Simulation summary

## Fe6Pt5Ni (Immm, No. 71)
EAM (force field) results
remark: without LO-TO splitting
ω_max(Γ): 246 cm^-1

## Sc2IrCo (I41/amd)
GGA-PBEsol results
ΔE_f: -0.7 eV/atom

## InBi (P4/mmm, No. 123), at 1 GPa
r²SCAN results
V/N: 29 Å³/atom
observed: InBi (P4/nmm) at ambient pressure: volume 29.88 Å³/atom (diffraction)

## Hg6S5Se (P31m, No. 157)
B3PW91 results
remark: doubtful: the run may have ended in a false, metastable or unconverged electronic or spin state
calculated lowest direct bandgap: 0.328 eV

## Mg4S2SeTe (P3m1, No. 156), -1% isotropic strain within the (0001) plane
GGA-PBEsol results
V/N: 26 Å³/atom

## SnAl2GeP4 (Amm2, No. 38), Amm2-ordered, unlike-pair fraction 100%
HSE results
calculated E_gap: 0.0 eV

## CrB-type VB, -1.5% uniaxial deformation along [010]
r2SCAN+rVV10 results
average DOS within approximately ±0.2 eV of the Fermi level: 0.281 states/eV per atom
average Fermi velocity: 4.066 10⁵ m/s

## RhAgIr6 (P4/mmm)
r2SCAN-L results
average DOS within approximately ±0.2 eV of the Fermi level: 1.343 states/eV per atom

## Nb2WReS8 (Pmm2), Pmm2 order with 0% unlike pairs
SG4 results
calculated E_gap: 0.0 eV

## HfV5Cr2 (I4/mmm, No. 139)
GGA-PBEsol results
C33: 279.2 GPa
C44: 21.26 GPa
Poisson's ratio (Voigt–Reuss–Hill average): 0.412
polycrystalline longitudinal sound velocity: 5.345 km s⁻¹
transverse elastic wave velocity in the polycrystal: 2.067 km s⁻¹
θ_D from the mean sound velocity: 294.0 K

## ZnO, [11-20], [1-100] shear strain component = +0.75%
HSE results
avg. NN distance r_NN: 1.982 Å
shortest O–neighbor distance in the first coordination shell: 1.982 Å
longest O–X distance (X = first-shell neighbor): 1.992 Å

## MgGeO3 (P2_1/m, No. 11)
LDA results
remark: doubtful: it includes the strain energy of another functional's geometry
ΔE_f: -2.4 eV/atom
observed: MgGeO3 (phase not stated): formation enthalpy -1208.3 kJ/mol (298 K)

## Na2ZnMnCl6 (R3, No. 146), using the Na2CdMnCl6 cell parameters
HSE results
total magnetic moment per atom: 0.5 Bohr magnetons per atom

## Co2FeAl (Fm-3m), +1.6% biaxial strain in the (110) plane
r²SCAN results
total magnetic moment per atom: 1.3 Bohr magnetons per atom
observed: unstrained Co2FeAl (Fm-3m): saturation moment per atom 1.35 μB (polycrystal, 4.2 K, SQUID magnetometry)

## MnFe4Co2Pd (I4/mmm)
r²SCAN results
total magnetic moment per atom: 2.4 Bohr magnetons per atom

## Pd7Pb (Fm-3m)
GFN1-xTB (tight binding) results
VRH shear modulus G: 30.25 GPa
modulus of elasticity (Hill average): 84.70 GPa
C11: 166.7 GPa
C12: 129.0 GPa
C44: 41.53 GPa
Poisson's ratio (Voigt–Reuss–Hill average): 0.400

## Ni8PdAuSn2 (P-1, No. 2), at 7.5 GPa
r²SCAN results
average DOS within approximately ±0.4 eV of the Fermi level: 1.182 states/eV per atom

## NaCuH2S2 (Pm)
GGA-PBEsol results
orientationally averaged effective hole mass (harmonic average): 0.581 mₑ

## ScCr2AlO6 (R3, No. 146), +1.6% uniaxial deformation along [0001]
rigid-ion Morse (force field) results
V/N: 10 Å³/atom

## AgNiF4 (P2_1/c, No. 14), spiral magnetic structure, 90° turn angle
PBEsol+U results
remark: doubtful
energy relative to the FM-initialized state: 11.23 meV per Ni atom

## MnAu3Cd (P2_1/m, No. 11)
r2SCAN+rVV10 results
average DOS within approximately ±0.2 eV of the Fermi level: 0.326 states/eV per atom
spin polarisation in the vicinity of the Fermi level: -16.50 %
largest single-site spin moment (m_max): 4.352 μB

## InSbS2 (P2/m, No. 10)
BEEF-vdW results
remark: doubtful: it includes the strain energy of another functional's geometry
ΔE_f: -0.3 eV/atom

## CaIn5O8 (F-43m, No. 216), at 10 GPa
r²SCAN results
length of lattice vector a: 9.104 Å
ρ: 6.532 g/cm³
avg. NN distance r_NN: 2.148 Å
shortest O–neighbor distance in the first coordination shell: 2.133 Å
longest O–X distance (X = first-shell neighbor): 2.196 Å
volume strain ε_V: -6.079 %

## CO2 (R-3m, No. 166)
rVV10 results
median of the optical transition energies: 8.954 eV